PET-OMat-S (machine-learned potential) run on Li2InGaSe4 (lithium indium gallium selenide) in No. 82, +3% axial strain in the [001] direction finished: atomic volume = 25.7 A^3/atom
GGA-PBEsol run on ordered Ge0.25Si0.75 in No. 115, +0.75% (001) biaxial strain finished: atomic volume = 20.8 A^3/atom
HSE run on rock-salt YN in No. 225, +1% (001) biaxial strain finished: atomic volume = 14.8 A^3/atom [measured: unstrained YN (Fm-3m): volume = 14.65 Å³/atom (diffraction)]
MS-PBEl run on Nb2BSb in No. 194 finished: atomic volume = 16.3 A^3/atom
HSE run on NiPtAg2O4 in P2/m, -3% uniaxial strain along [010] finished: atomic volume = 12.6 A^3/atom
GGA-PBEsol run on LaAsO4 in No. 141 finished: atomic volume = 14.9 A^3/atom
GFN1-xTB (tight binding) run on ordered Sn0.5Ge0.25Si0.25 in No. 25, under 1 GPa pressure finished: atomic volume = 27.2 A^3/atom
HSE run on quaternary Heusler MnCoNiSn finished: atomic volume = 14.1 A^3/atom